Computed values

## YTiIr$_{2}$Al (space group I$\bar{4}$m2)
r2SCAN results
volume: 18.4 Å³ per atom

## ZrCu$_{2}$Zn (space group Fm$\bar{3}$m)
PET-MAD-S 1.6 (machine-learned potential) results
volume: 14.6 Å³ per atom
lab value: volume 14.75 Å³/atom (diffraction)

## Ga$_{6}$AsP$_{5}$ (space group R3)
r2SCAN results
volume: 20.6 Å³ per atom

## Mg4Pd5Au (space group P4/mmm)
r2SCAN+rVV10 results
volume: 15.6 Å³ per atom

## Mg$_{6}$Ir$_{2}$Ag (space group P$\bar{3}$m1)
MACE-MPA-0 (machine-learned potential) results
volume: 17.4 Å³ per atom

## cadmium oxide (CdO) (space group Pm$\bar{3}$n)
BLYP results
volume: 21.7 Å³ per atom
lab value: CdO (Fm-3m): volume 12.95 Å³/atom (diffraction)

## PtPdNi$_{2}$SiGe$_{3}$ (space group Pm)
PBEsol results
volume: 14.3 Å³ per atom

## HgIn$_{4}$Sb$_{4}$Te (space group Cm)
N12 results
volume: 35.1 Å³ per atom

## Cu$_{3}$AuInSb (space group R3m)
PET-MAD-S 1.6 (machine-learned potential) results
volume: 16.9 Å³ per atom

## Rb$_{2}$KNaPb$_{4}$Sb$_{4}$ (space group Cm)
r2SCAN results
volume: 38.3 Å³ per atom

## Zr$_{3}$GeO (space group Cmcm)
SevenNet-0 (machine-learned potential) results
volume: 16.9 Å³ per atom

## In$_{3}$GaAl$_{2}$Te$_{6}$ (space group Cm)
SevenNet-l3i5+D3(BJ) (machine-learned potential) results
volume: 32.2 Å³ per atom